## MgTaVO6 (Cm)
mBJ results
calculated bandgap: 3.0 eV

## Zr3Pt2NiGe3 (zirconium platinum nickel germanide) (P3m1, #156), -0.5% (11-20) biaxial strain
HSE06 hybrid DFT results
calculated bandgap: 1.2 eV

## AgAlTe2 (silver aluminum telluride) (I-42d, #122), +1.5% (100) biaxial strain
r2SCAN-L results
calculated bandgap: 1.5 eV
measured: unstrained AgAlTe2 (chalcopyrite, I-42d): band gap 2.27 eV (300 K)

## YRuPO (P4/nmm, #129), +0.5% (001) biaxial strain
HISS results
calculated bandgap: 0.0 eV

## La-Au-Cu compound La2Au2Cu (C2/m, #12)
HSE06 hybrid DFT results
calculated bandgap: 0.0 eV

## Sr2SH2 (P-3m1, #164), shear strain of +2.25% between the [1-100] and [0001] directions
HSE06 hybrid DFT results
calculated bandgap: 2.8 eV

## Nb-Co-Cu compound Nb2CoCu (I4/mmm, #139)
DFT (PBEsol) results
calculated bandgap: 0.0 eV

## RuGaF6 (ruthenium gallium fluoride) (R-3, #148)
r2SCAN meta-GGA results
calculated bandgap: 0.9 eV

## Y2Si2O7 (Fd-3m, #227)
B3LYP results
calculated bandgap: 7.1 eV

## PbZr5C3Ge3 (P3m1, #156)
DFT (PBEsol) results
calculated bandgap: 0.0 eV

## Rb2GeCl4 (C2/m, #12)
HSE06 hybrid DFT results
calculated bandgap: 3.6 eV

## AsSe2 (P-3m1, #164)
DFT (PBEsol) results
calculated bandgap: 0.0 eV

## Ag2HfWO6 (silver hafnium tungsten oxide) (Fm-3m, #225)
r2SCANh results
calculated bandgap: 2.9 eV

## K2PdF3Cl (Amm2, #38)
SCAN results
calculated bandgap: 1.7 eV

## alpha-SnSe
DD-RSH-CAM results
calculated bandgap: 1.0 eV
measured: band gap 0.86 eV (orthorhombic Pnma layered, 300 K, earlier reports)

## Ca2GeS4 (P21/m, #11)
revPBE0 results
calculated bandgap: 4.1 eV

## Hf-Ti-Mo compound Hf4TiMo (Amm2, #38), under 4 GPa
HSE12s results
calculated bandgap: 0.0 eV

## LiH3N3C3S3Cl (R3m, #160)
PBEsol0 results
calculated bandgap: 3.4 eV

## BaPbAl4O8 (barium lead aluminum oxide) (Pm, #6)
HSE06 hybrid DFT results
calculated bandgap: 5.6 eV

## TaNb3P8 (tantalum niobium phosphide) (P1, #1), +1.2% (001) biaxial strain
GAM results
remark: doubtful: it relaxed to a cell whose proportions differ from the given one's by over 8%
calculated bandgap: 0.0 eV

## Au2CdGeS4 (Pmn21, #31)
HSEsol results
calculated bandgap: 1.9 eV

## VHfTaO6 (vanadium hafnium tantalum oxide) (P42nm, #102)
WC results
calculated bandgap: 0.0 eV

## La3Au3Bi2AsH3 (R3, #146)
HSEsol results
calculated bandgap: 0.8 eV

## Ta2VPd12 (I4/m)
mBEEF results
calculated bandgap: 0.0 eV